Computed values

Formula & Symmetry & Case & Functional & Remark & Result & experiment \\
\hline
CdHg5Te6 & P31m, #157 & shear strain of +2.25% between the [1-100] and [0001] directions & GGA-PBEsol & - & mean distance to the nearest neighbour 2.817 Å; shortest distance from Hg to its first shell of neighbours 2.817 Å; longest distance from Hg to its first shell of neighbours 2.828 Å & - \\
BiSbTe3 & - & sheet, isotropic in-plane strain of +3.2% & LDA & without LO-TO splitting & highest zone-center phonon 159 cm-1 & - \\
ordered CdS0.5Se0.5 & R3m, #160 & - & GGA-PBE & - & hole mass (harmonic mean over directions) 0.237 m_e & - \\
ordered Ti0.5Zr0.5C & P4/mmm, #123 & - & GGA-PBE & - & volume 12 Å³/atom & - \\
PbS2Sn & Pmm2, #25 & - & MACE-MPA-0 (machine-learned potential) & - & formation energy -0.5 eV/atom & - \\
FeB-type NiY & - & - & GGA-PBEsol & - & lattice constant a 7.035 Å; lattice constant b 4.074 Å; lattice constant c 5.392 Å; density 6.345 g/cm³; mean distance to the nearest neighbour 2.658 Å; shortest distance from Y to its first shell of neighbours 2.833 Å & a = 7.12 Å (single crystal, single-crystal rotation and Weissenberg X-ray photographs, on the paper's own axes) \\
W2Mo2Se7Te & P3m1 & - & LDA & doubtful: it includes the strain energy of another functional's geometry & formation energy -0.6 eV/atom & - \\
sodalite-type magnesium oxide & - & biaxial ε∥ = -2%, (001) plane & GGA-PBEsol & - & calculated band gap 2.7 eV & unstrained MgO (phase not stated): band gap 7.8 eV (bulk value, approximate) \\